{"compound": "PtCeGe₂", "space_group": "No. 71", "method": "r²SCAN", "average volume per atom [A^3/atom]": 20.3}
{"compound": "ZnIrMgSc", "space_group": "No. 216", "method": "r²SCAN", "average volume per atom [A^3/atom]": 16.4}
{"compound": "AuYGe", "space_group": "No. 44", "method": "r²SCAN", "average volume per atom [A^3/atom]": 20.8, "measured": "AuYGe (P63mc): volume 20.52 Å³/atom (diffraction)"}
{"compound": "SnMg₂La", "space_group": "No. 123", "method": "r²SCAN", "average volume per atom [A^3/atom]": 26.9}
{"compound": "Pt₂MgY", "space_group": "No. 123", "method": "r²SCAN", "average volume per atom [A^3/atom]": 18.5}
{"compound": "NpCa₂K₂O₆", "space_group": "No. 12", "method": "r²SCAN", "average volume per atom [A^3/atom]": 17.2}
{"compound": "PdZrSc₂", "space_group": "No. 123", "method": "r²SCAN", "average volume per atom [A^3/atom]": 20.9}
{"compound": "Ac₂SiCl₂", "space_group": "No. 164", "method": "r²SCAN+rVV10", "average volume per atom [A^3/atom]": 31.4}
{"compound": "C₆H₁₂Cl₆N₈O₂P₆", "space_group": "No. 2", "method": "r²SCAN+rVV10", "average volume per atom [A^3/atom]": 12.8, "measured": "volume 13.02 Å³/atom (120 K, diffraction)"}
{"compound": "Zr11Co4Ga9", "space_group": "Cmmm", "method": "r²SCAN", "average volume per atom [A^3/atom]": 17.5}
{"compound": "K3Fe2H9", "space_group": "P63/mmc", "method": "r²SCAN", "average volume per atom [A^3/atom]": 13.4}
{"compound": "SnLiRb₂As₂", "space_group": "No. 72", "method": "r²SCAN+rVV10", "average volume per atom [A^3/atom]": 29.6}
{"compound": "ZrIn₃Sc₃Se₈", "space_group": "No. 166", "method": "r²SCAN+rVV10", "average volume per atom [A^3/atom]": 26.1}
{"compound": "Ag₃YF₆", "space_group": "No. 167", "method": "r²SCAN", "average volume per atom [A^3/atom]": 16.1}
{"compound": "RhHgCsCl₆", "space_group": "No. 149", "method": "r²SCAN+rVV10", "average volume per atom [A^3/atom]": 31.6}
{"compound": "FeTi₆Te₂", "space_group": "No. 189", "method": "r²SCAN", "average volume per atom [A^3/atom]": 17.4}
{"compound": "In₇Ag₂La₃", "space_group": "No. 166", "method": "r²SCAN", "average volume per atom [A^3/atom]": 25.5}
{"compound": "Bi₆Y₅Ca", "space_group": "No. 12", "method": "r²SCAN+rVV10", "average volume per atom [A^3/atom]": 31.5}
{"compound": "MgCuIn4", "space_group": "I4/mcm", "method": "r²SCAN", "average volume per atom [A^3/atom]": 22.1}
{"compound": "C₁₀H₁₆Cl₂Si₂", "space_group": "No. 14", "method": "r²SCAN+rVV10", "average volume per atom [A^3/atom]": 10.9}
{"compound": "C₁₆H₁₅NO₄S", "space_group": "No. 2", "method": "r²SCAN+rVV10", "average volume per atom [A^3/atom]": 9.4}
{"compound": "MgPdO3", "space_group": "R3c", "method": "r²SCAN", "average volume per atom [A^3/atom]": 10.3}
{"compound": "AgSb₅", "space_group": "No. 65", "method": "r²SCAN+rVV10", "average volume per atom [A^3/atom]": 27.3}
{"compound": "RbNaPtS2", "space_group": "Cmc21", "method": "r²SCAN", "average volume per atom [A^3/atom]": 24.0}